Simulation summary

| compound | symmetry | theory | remark | result | experiment |
|---|---|---|---|---|---|
| Cr2Sn | I4/mmm | PET-OMat-S (machine-learned potential) | - | atomic volume 14.7 Å^3/atom | - |
| Sr3STe2 | I4/mmm | PET-MAD-S 1.6 (machine-learned potential) | - | wavenumber of the lowest-lying optical phonon at the Brillouin zone centre (negative if imaginary) 45.70 cm-1 | - |
| L12 PtFe3 | Pm-3m | r2SCAN meta-GGA | - | near-Fermi-level density of states (DOS, window half-width ≈ 0.4 eV) 0.874 states/eV per atom; degree of spin polarisation around E_F -73.25 %; highest Γ-point phonon frequency of the simulation cell 287.6 cm-1; highest spin moment of any atom 3.111 Bohr magnetons | ordered moment = 2.7 μB (for Fe) |
| Tl2CdZnF6 | P4/mmm | DFT (PBEsol) | without LO-TO splitting | highest phonon wavenumber at q = 0 (without LO–TO splitting) 481 cm-1 | - |